First-principles data

Experiment gives GeSe (Pnma) an electron affinity of 4.27 eV (ionisation energy less the band gap). Calculations on a sheet of alpha-GeSe in Pnma (2 layers) with rSCAN yield a CBM depth below vacuum of 3.53 eV.
Calculations on the silver chromium disulfide(11-20) surface in R3m (7.1 Å thick layer) with GGA-PBE yield a CBM depth below vacuum of 4.87 eV.
Calculations on a neutral B_Al center in RuAl2B6 in R-3m (supercell size: 36 atoms) with GGA-PBEsol yield a density of electronic states g(E) within roughly 0.4 eV on either side of the Fermi level of 0.217 states/eV per atom.
Calculations on the Sb4Se3Te3(010) surface in C2/m (6.2 Å thick layer) with LDA yield a work function Φ of 4.99 eV.
Measurements on MoTe2 (1T' (monoclinic), P21/m) find a work function of 4.5 eV (film, UPS). With PBE+D3(BJ), we obtain for a 2D sheet of beta-molybdenum(IV) telluride (number of layers: 3) a work function Φ of 4.45 eV.
With GGA-PBE, we obtain for the NbMn2Al(110) surface in Fm-3m (4.2 Å thick layer) a surface energy γ of 2.16 J/m².
With PBEsol+D3, we obtain for the MgCd2S2Se(11-20) surface in P3m1 (8.4 Å thick layer) an ionization potential of 6.05 eV.
With HSE06@PBE, we obtain for Ta3NbO10 in Amm2 a computed widest DOS gap near the Fermi level E_F of 4.598 eV and a computed occupied-unoccupied gap of 4.598 eV.
Calculations on a neutral V_P center in AlGaNP in R3m (28-atom supercell, referenced to the pure elements) with GGA-PBEsol yield an energy of formation of 1.36 eV.
Calculations on a 2D sheet of Bi3SbTe6 with GGA-PBE yield a lattice parameter a of 4.398 Å, a length of lattice vector b of 7.626 Å and a thickness excluding van der Waals radii of 7.556 Å.
Calculations on ZrTiSi2 in Pmn21 with GGA-PBEsol yield a lattice parameter a of 3.700 Å, a length of lattice vector b of 6.698 Å, a unit-cell edge length c of 5.140 Å, a mass density of 5.090 g/cc, a mean nearest-neighbour distance of 2.525 Å and a smallest interatomic separation of 2.426 Å.
Calculations on Ba2SnPbO6 in Fm-3m with GGA-PBEsol yield a mean atomic volume of 15.0 Å^3/atom.